{"formula": "anti-NiAs-type niobium nitride", "case": "+1.6% uniaxial strain along [0001]", "measured": "unstrained NbN (P63/mmc): volume = 10.55 Å³/atom (diffraction)", "xc": "r²SCAN+rVV10", "atomic volume [Å3/atom]": 10.7}
{"formula": "tetragonal intermetallic LaScRh", "sg": "P4/nmm", "xc": "HSE12", "atomic volume [Å3/atom]": 24.0}
{"formula": "triclinic Zn₄Cd₂SeS₅", "sg": "P1", "case": "+1% uniaxial strain along [001]", "xc": "SevenNet-l3i5+D3(BJ) (machine-learned potential)", "atomic volume [Å3/atom]": 21.8}
{"formula": "rhombohedral intermetallic TiTa₄", "sg": "R-3m", "xc": "r2SCAN", "atomic volume [Å3/atom]": 17.8}
{"formula": "InAl3As4", "sg": "I4/mmm", "xc": "PBEsol", "atomic volume [Å3/atom]": 19.4}
{"formula": "rhombohedral CaB₂TiO₆", "sg": "R-3c", "xc": "PBEsol", "atomic volume [Å3/atom]": 10.5}
{"formula": "tetragonal intermetallic ZrZnPb₂", "sg": "P4/mmm", "case": "at 1.5 GPa", "xc": "SevenNet-0 (machine-learned potential)", "atomic volume [Å3/atom]": 23.4}
{"formula": "tetragonal intermetallic CrWPt₁₀", "sg": "I4/mmm", "xc": "PBEsol", "atomic volume [Å3/atom]": 14.8}
{"formula": "monoclinic CoFe₃Ca₂Si₂P₂", "sg": "C2", "xc": "r2SCAN", "atomic volume [Å3/atom]": 14.5}
{"formula": "tetragonal intermetallic Fe₂PtPd", "sg": "P4/mmm", "xc": "EAM (force field)", "atomic volume [Å3/atom]": 13.0}
{"formula": "tetragonal Ga₄AlN₅ (gallium aluminum nitride)", "sg": "I-4m2", "xc": "r2SCAN", "atomic volume [Å3/atom]": 11.2}
{"formula": "monoclinic Pb₆Se₅ (lead selenide)", "sg": "C2/m", "xc": "r2SCAN", "atomic volume [Å3/atom]": 30.6}